crystal, space group, system, theory, result, lab value
Nb2CP, P63/mmc, no spin, DFT (r2SCAN), cell volume per atom 13.7 A^3/atom, -
Sn2K2Se5, C2/c, -, DFT (r2SCAN), theoretical density 4.27 g cm⁻³; E_compound − E_competing phases -5 meV per atom; cohesive energy E_c 3.17 eV atom⁻¹, -
VTi2ScC4, Cmmm, -, DFT (r2SCAN), shear modulus 179 GPa; Young's modulus of elasticity 434 GPa, -
LiBa2Zn16, R3m, -, r2SCAN+rVV10, shear modulus 32 GPa; Young's modulus of elasticity 83 GPa, -
delta-TiH2, Fm-3m, no spin, DFT (r2SCAN), formation enthalpy -0.54 eV atom⁻¹, "TiH2 (Fm-3m): formation enthalpy = -144.4 kJ/mol (powder, experimental value quoted from a compilation)"
LaAsTe, Pnma, -, r2SCANh, calculated E_gap 0.54 eV, -
FeCo4Al, C2/m, -, DFT (r2SCAN), elongation of the equilibrium crystal habit 1.02; flatness of the equilibrium crystal shape 1.01; mean specific surface energy of the Wulff polyhedron 2.41 J m-2; ΔE_f (5 nm particle) 0.015 eV atom⁻¹; sphericity of the Wulff shape 0.94, -
SrAg3Sb2, C2/m, -, DFT (r2SCAN), magnetization M 0.00 μB/atom, -
Al2MgH8, P-3m1, -, r2SCAN+rVV10, theoretical density 1.07 g cm⁻³; E_compound − E_competing phases 56 meV per atom; cohesive energy E_c 2.62 eV atom⁻¹, density = 1.1 g/cm³
Zn2GeSiN4, P2_1, -, r2SCAN+rVV10, shear modulus 114 GPa; Young's modulus of elasticity 288 GPa, -
rock-salt SnTe, -, -, r2SCAN+rVV10, formation enthalpy -0.29 eV atom⁻¹, formation enthalpy = -15.04 kcal/mol
NiCoU, Imma, -, DFT (r2SCAN), site magnetic moment (max.) 1.46 μ_B; μ_0M_s 0.00 T; abs((N_↑ − N_↓)/(N_↑ + N_↓)) at E_F 0.00 %; energy of the lowest non-ferromagnetic order relative to the ferromagnetic state -4 meV per magnetic atom, -
spinel Fe2ZnO4, -, -, "HSE06 (on a learned potential's structures, which DFT didn't relax again where its forces were small, with any size correction from that potential's own relaxations, and in HSE06's lattice)", hydrogen interstitial migration energy along the most favorable pathway (HSE06) 0.409 eV, -
ZnIn2SnO6, R3, -, DFT (r2SCAN), energy separation to the next conduction band at the CBM 4.22 eV; minimum VB1–VB2 splitting over states near the VBM 0.00 eV; hole effective mass in the lightest direction 3.84 m0; maximum eigenvalue of the hole effective-mass tensor 4.55 m0; depth of the highest opposite-spin valence state below the valence band maximum 0.00 eV; splitting between the top two valence bands at the VBM 0.13 eV, -
Mg4Cu8Ge4AsTe15 (101) surface, Cm, -, DFT (r2SCAN), surface energy γ 0.40 J m-2, -
ZnNi3Ti2 (10-11) surface, P6_3/mmc, -, DFT (r2SCAN), work function φ 3.72 eV, -